zinc-blende AlP in F-43m; vdW-DF-cx; isotropic shear modulus: 46.0 GPa; isotropic Young's modulus: 117 GPa; isotropic Poisson's ratio: 0.273; elastic constant C11: 127 GPa; elastic constant C12: 65.4 GPa; elastic constant C13: 65.4 GPa
LBO (LiB3O5); AM05; volume: 9.1 Å³ per atom; vs observed: volume 9.06 Å³/atom (298 K, diffraction)
cubic perovskite BaSnO3; rVV10; elastic constant C33: 254 GPa; elastic constant C44: 90.2 GPa; elastic constant C66: 90.2 GPa
CeB6 in Pm-3m; BEEF-vdW; spin moment of Ce: 0.97 μB; vs observed: ordered moment 0.7 μB (CaB6 type, for Ce, 1.3 K)
CuFeS2 in I-42d, on the r2SCAN structure; PBEsol-1/2; calculated least direct gap: 0.85 eV; vs observed: CuFeS2 (I-42d): smallest direct gap 0.76 eV (film, spectroscopic ellipsometry)
α-CsCl; PBE0; calculated least direct gap: 7.15 eV; vs observed: band gap 8.4 eV (approximate, exciton absorption not clearly separated, optical absorption)
La3Ni in Pnma; r²SCAN+rVV10; magnetic moment: 0.00 μB per atom
kesterite-type Cu2ZnGeSe4; LAK; lattice constant a: 5.708 Å; lattice constant c: 11.281 Å; vs observed: a = 5.609, c = 11.043 Å (295 K, neutron powder Rietveld refinement)
cubic BN; HSE06+D3; elastic constant C33: 855 GPa; elastic constant C44: 497 GPa; elastic constant C66: 497 GPa; vs observed: C44 480 GPa (cubic)
thiospinel CuRh2S4; DFT (LDA); longitudinal speed of sound: 5.66 km/s; transverse speed of sound: 2.55 km/s; Debye temperature: 338 K
Re2O7 in P212121; DFT (LDA); formation energy: -1.76 eV per atom; vs observed: formation enthalpy -1240 kJ/mol
Eu in Im-3m; r²SCAN+rVV10 (remark: in its own antiferromagnetic order); magnetic moment: 0.00 μB per atom